Calculated properties

With r²SCAN+D3(BJ), we obtain for Sb4SeTe5 in P1 (-1% biaxial strain in the (010) plane) an energy relative to the unstrained cell of 1.155 meV/atom and a mean in-plane stress, positive in tension of -0.575 GPa.

Calculations on ordered Sn0.5Ge0.5O2 in R-3m, no. 166 with PBEsol yield an energy of formation of -1.4 eV/atom.

With optB88-vdW, we obtain for ZnTe in P6_422, no. 181 a volume of 27 Å³/atom. Experimentally, ZnTe (F-43m) has a volume of 28.22 Å³/atom (diffraction).

Calculations on ordered CdSe0.2Te0.8 in I-4, no. 82 (+3% strain applied along the [110] axis) with PET-OMat-S+D3(BJ) (machine-learned potential) yield a volume of 34 Å³/atom.

Calculations on Ir with PBE yield a bulk modulus of 351 GPa. In the lab, Ir (Fm-3m) shows a bulk modulus of 341 GPa (fcc, powder, 300 K, XRD in diamond-anvil cell).

With PBE, we obtain for Ba2ScTaO6 in Amm2 (+1% uniaxial strain along [010]) a lattice constant a of 8.367 Å, a lattice constant b of 5.935 Å, a lattice constant c of 5.884 Å, a density of 6.780 g/cm³, a mean distance to the nearest neighbour of 2.167 Å and a shortest distance from O to its first shell of neighbours of 1.952 Å.

With PET-OMat-S (machine-learned potential), we obtain for CdHgNi4O8 in I-4m2, no. 119 an elastic constant C44 of 65.43 GPa, a Poisson's ratio (Hill average) of 0.354, a longitudinal speed of sound in a polycrystal of 5.027 km/s, a transverse speed of sound in a polycrystal of 2.388 km/s and an elastic Debye temperature of 352.7 K.

Calculations on 8H-ZnS in P6_3mc, no. 186 with SevenNet-l3i5 (machine-learned potential) yield a volume of 20 Å³/atom. Experimentally, ZnS (P63mc) has a volume of 19.71 Å³/atom (8-layer polytype, diffraction).

With PBE+D3(BJ), we obtain for AgAu2Sn in F-43m, no. 216 a density of states within about 0.2 eV of the Fermi level of 0.266 states/eV per atom and a mean Fermi velocity of 9.335 10⁵ m/s.

With PBE, we obtain for beta-MnNi (remark: not the ground state) a net moment of 0.0 μB/atom.

With GW (G₀W₀@PBEsol), we obtain for ZnSe ((001) in-plane biaxial strain of +2.4%) a computed smallest direct gap of 2.083 eV. In experiments on ZnSe (F-43m), the band gap is 2.7 eV (p-type).

Calculations on LiPSe2 in P4/mmm with PET-OMat-S (machine-learned potential) yield an elastic Debye temperature of 320.1 K.

With PBE, we obtain for GaAl in P-3m1 (+3.6% biaxial strain in the (0001) plane, other dimensions held) a mean distance to the nearest neighbour of 2.923 Å, a shortest distance from Al to its first shell of neighbours of 2.879 Å and a longest distance from Al to its first shell of neighbours of 3.025 Å.

Calculations on filled skutterudite LaOs4P12 in Im-3 with MACE-MPA-0 (machine-learned potential) yield a volume of 16 Å³/atom.

With MACE-MPA-0 (machine-learned potential), we obtain for GdSeS in P4/nmm, no. 129 an elastic constant C44 of 37.42 GPa.

With rev-vdW-DF2, we obtain for HfS2 in P6_3mc, no. 186 a computed band gap of 1.1 eV. When HfS2 (P-3m1) is measured, the band gap is 1.96 eV (indirect).

Calculations on ordered Si0.5Ge0.4Sn0.1 in R3m, no. 160 ((0001) in-plane biaxial strain of +0.8%) with PET-OMAD-S (machine-learned potential) yield a volume of 23 Å³/atom.

Calculations on Na2MgSi2O6 in R-3, no. 148 with PBE (remark: doubtful) yield a hole mass (harmonic mean over directions) of 8.840 m_e.

Calculations on Nb2Mo4IrPt in Pm, no. 6 (+1.6% strain applied along the [010] axis) with PET-OMAD-S (machine-learned potential) yield a volume of 16 Å³/atom.

Calculations on tetragonal zircon BiVO4 ((001) in-plane biaxial strain of +1.2%) with MACE-MPA-0 (machine-learned potential) yield a volume of 15 Å³/atom. As measured, unstrained BiVO4 (I41/amd) has a volume of 14.63 Å³/atom (diffraction).

Calculations on MnFeCoNi5 in Pmm2, no. 25 ((001) in-plane biaxial strain of +3.6%) with PBE yield a net moment of 1.3 μB/atom.

Calculations on Hf3ZrO8 in Pmm2 (+3% biaxial strain in the (010) plane) with PBE (remark: doubtful) yield a hole mass (harmonic mean over directions) of 1.279 m_e.

With WC, we obtain for ReRu in P3m1, no. 156 (remark: doubtful: it includes the strain energy of another functional's geometry) an energy of formation of -0.1 eV/atom.

With r2SCAN, we obtain for Pt a density of states within about 0.2 eV of the Fermi level of 1.747 states/eV per atom, a mean Fermi velocity of 4.292 10⁵ m/s, a shear modulus (Hill average) of 54.70 GPa, a Young's modulus (Hill average) of 153.9 GPa, an elastic constant C11 of 333.4 GPa and an elastic constant C12 of 244.5 GPa. In experiments on it, the shear modulus is 61.2 GPa (fcc), the Young's modulus is 170 GPa (fcc, 293 K), the C11 is 347 GPa (fcc) and the C12 is 251 GPa (cubic, single crystal, 298 K).